DFT results

Q: What does rev-vdW-DF2 give for a sheet of 2H-MoTe₂ [P6₃/mmc, hexagonal] (layer count 3)?
A: The ionization energy is 5.0 eV.
As measured, MoTe2 (P63/mmc) has an ionisation energy of 4.9 eV ((0001) face, photoemission).

Q: What does hybrid DFT (HSE06) give for the KYS₂(112̄0) surface [R3̄m, rhombohedral] (8.1 Å thin film)?
A: The ionization energy is 5.3 eV.

Q: What does MACE-MPA-0 (machine-learned potential) give for Cs₄IrCuC₄ [P3̄m1, trigonal]?
A: The volume is 30 Å³ per atom.

Task: estimate the PBE+D3(BJ) result for a sheet of Bi₂Sb₂S₃Te₃ [C2/m, monoclinic] (1 ML).
Answer: ionization energy 5.4 eV

Q: What does r²SCAN+rVV10 give for the hexagonal close-packed Ir(101̄0) surface (11.9 Å thin film)?
A: The work function is 5.6 eV.
When Ir (phase not stated) is measured, the work function is 5.4 eV (zero-temperature intercept of linear fit in T).

Task: estimate the DFT (PBEsol) result for HfZrN₂ [P6̄m2, hexagonal].
Answer: density of states within about 0.4 eV of the Fermi level 0.262 states/eV per atom

Task: estimate the PW91 result for a sheet of tetradymite-type Sb₂SeTe₂ [R3̄m, rhombohedral] (1 ML).
Answer: electron affinity 4.3 eV

Task: estimate the DFT (PBE) result for I at the S position (I_S) (next to 6 Pb) in Pb₃SnS₄ [P4/mmm, tetragonal] (dopant: I, 6.25%).
Answer: lattice constant a 4.263 Å, lattice constant c 12.04 Å, mean distance from the doped site to its 6 nearest neighbours 3.230 Å and change in volume per atom 2.803 %

Task: estimate the DFT (r2SCAN) result for PbSnSTe [R3m, rhombohedral].
Answer: computed widest gap near the Fermi level 0.461 eV and computed gap between filled and empty levels 0.461 eV

Task: estimate the HSE06@PBE result for Ga2AlN3 [Cm].
Answer: computed widest gap near the Fermi level 3.654 eV and computed gap between filled and empty levels 3.654 eV
In the lab, Ga2AlN3 (alloy, P63mc) shows a band gap of 4.09 eV (film, photoluminescence peak).

Q: What does PBE+D3(BJ) give for a (100) film of Mg₂Ge₃O₈ (thickness ≈ 10 Å, indices referred to the ordered cell, Zn substituted for the outermost Mg)?
A: The electron affinity is 3.6 eV.

Task: estimate the PW91 result for B at the Si position (B_Si) in SnGe₃Si₂N₈ [Imm2, orthorhombic] (1 out of 4).
Answer: computed widest gap near the Fermi level 1.658 eV and computed gap between filled and empty levels 0.000 eV

Q: What does DFT (LDA) give for the (110) surface of SrPd2BiP [I4mm] (8.9 Å film) (remark: doubtful: the cells may differ in a second way, such as a distortion that only some of them made, so their differences needn't come from the stated change)?
A: The density of states within about 0.2 eV of the Fermi level is 0.379 states/eV per atom.

Q: What does PBE+D3 give for a sheet of BiSbS₃ [Cm, monoclinic] (layer count 2) (remark: doubtful)?
A: The ionization energy is 6.1 eV.

Task: estimate the PBEsol+U result for the HfTiO₄(100) surface [I4̄m2, tetragonal] (5.8 Å thin film).
Answer: ionization energy 6.5 eV

Task: estimate the DFT (PBEsol) result for ZrNbO₄ [P4̄m2, tetragonal] (remark: doubtful).
Answer: density of states within about 0.4 eV of the Fermi level 0.504 states/eV per atom